Calculated properties

Crystal; Space group; System; Functional; Remark; Result; measured
CoNiCuAl3; P3m1; -; MS-PBEl; doubtful: it includes the strain energy of another functional's geometry; formation energy -0.51 eV/atom; -
Cd3ZnSe3Te; Pm; -; DFT (PBEsol); doubtful; static dielectric constant 11.1; -
Ca2RhAuN (calcium rhodium gold nitride); P4/mmm; -; PBEsol+DMFT; -; "largest lasting moment of a d shell in the paramagnet 0.072 μB; largest instantaneous moment of a d shell 1.162 μB; mass enhancement of the quasiparticles 1.056"; -
KTlBa2Br6 (potassium thallium barium bromide); R3; -; SOGGA11-X; -; theoretical smallest direct gap 6.554 eV; -
TiSn3S3Se5; P3m1; -; HSE06+D3(BJ); -; theoretical band gap 1.00 eV; -
Al8N5P3; P3m1; -; DFT-LDA; doubtful: it includes the strain energy of another functional's geometry; formation energy -1.02 eV/atom; -
Pt4Zn3Al intermetallic; I4/mmm; -; optPBE-vdW; -; lowest optical phonon at the zone centre (negative if imaginary) 60.97 cm⁻¹; -
LiBrF2; P6_3/mmc; -; DFT-LDA; -; theoretical smallest direct gap 0.550 eV; -
MgZrTiO5 (magnesium zirconium titanium oxide); Cmc2_1; -; DFT-LDA; -; "hole mass (harmonic mean over directions) 1.110 m_e; energy of mixing from MgTi2O5 and MgZr2O5 in the Cmcm structure 15.47 meV/atom"; -
TiIrAl2 intermetallic; Cmmm; -; HSE06 hybrid DFT; -; volume 14.8 Å³/atom; -
α-cristobalite GeO2; P4_12_12; (100)-plane biaxial strain: -1.5%, cell clamped out of plane; revM06; -; theoretical band gap 7.64 eV; unstrained GeO2 (rutile, P42/mnm): band gap = 4.68 eV (10 K, optical absorption)
Cd2GeSiBi4; I-4; -; WC; -; density of states within about 0.2 eV of the Fermi level 0.085 states/eV per atom; -
Sc3CoAl3Ge2 (scandium cobalt aluminum germanide); P-62m; -; HSE12s; -; volume 16.7 Å³/atom; -
Sc2MnFeAu8; I4/mmm; -; DFT (PBEsol); -; formation energy -0.38 eV/atom; -
CaLa2Ir; R3m; at 6 GPa; HSE06 hybrid DFT; -; lowest optical phonon at the zone centre (negative if imaginary) 72.36 cm⁻¹; -
TaIr2Cu intermetallic; I4/mmm; -; PET-OMat-S (machine-learned potential); -; bulk modulus 255 GPa; -
SiGeO4; P1; -0.5% biaxial strain in the (100) plane; rigid-ion Morse (force field); -; volume 13.3 Å³/atom; -
Zn2Al2O5 (zinc aluminum oxide); Ima2; -; r2SCAN+D3(BJ); -; volume 9.7 Å³/atom; -
CsMgZn3As3 (cesium magnesium zinc arsenide); Pmm2; -; DFT-LDA; doubtful: the gap is so narrow that the bands may be crossed or inverted; theoretical band gap 0.12 eV; -
Sr2Sn4SbAs3; Cm; -; r2SCAN meta-GGA; -; formation energy -0.59 eV/atom; -
La3P2Te; Immm; -; HSE06 hybrid DFT; -; formation energy -1.84 eV/atom; -
YTiNO2; I2_12_12_1; -; DFT (PBEsol); without LO-TO splitting; highest zone-center phonon 869 cm-1; -
Zr3Pd2PtZn3In3; Imm2; -; BEEF-vdW; doubtful: it includes the strain energy of another functional's geometry; formation energy -0.45 eV/atom; -
Ga7NAs6; I-4m2; -; r2SCAN meta-GGA; -; "lattice constant a 3.901 Å; lattice constant c 38.22 Å; density 5.434 g/cm³; mean distance to the nearest neighbour 2.366 Å"; -
Ca4AsSe2Cl; I4/mmm; -; PET-OMAD-S (machine-learned potential); -; "shear modulus (Hill average) 29.20 GPa; Young's modulus (Hill average) 71.62 GPa; elastic constant C11 108.8 GPa; elastic constant C12 14.52 GPa; elastic constant C13 16.37 GPa; elastic constant C33 82.83 GPa"; -
In3AlP2 (indium aluminum phosphide); Ibam; at the lattice parameters of Na3AlP2; DFT (PBEsol); without LO-TO splitting; highest zone-center phonon 396 cm-1; -
SrPtCuZn intermetallic; R3m; +0.8% [1-100] uniaxial strain; PET-OMat-S (machine-learned potential); -; "energy relative to the unstrained cell 0.384 meV/atom; uniaxial stress, positive in tension 0.700 GPa"; -
BaSrSi8O18; P312; -; r2SCAN+D3(BJ)-ATM; -; theoretical band gap 5.08 eV; -
Au3SnBiSb; Cmcm; -; r2SCAN meta-GGA; -; volume 24.1 Å³/atom; -
GeTe2; P4_12_12; -; r2SCAN50+SOC; -; theoretical smallest direct gap 3.384 eV; -
NiCu3In2; P-3m1; +2.4% biaxial strain in the (10-10) plane; HSE06 hybrid DFT; -; theoretical band gap 0.00 eV; -
InAlWO6 (indium aluminum tungsten oxide); P-31c; +3% biaxial strain parallel to (0001); r2SCAN meta-GGA; -; "lowest optical phonon at the zone centre (negative if imaginary) 101.7 cm⁻¹; mean electronic relative permittivity 4.736; long-wavelength refractive index (mean over directions) 2.176; birefringence (extraordinary less ordinary index) -0.153"; -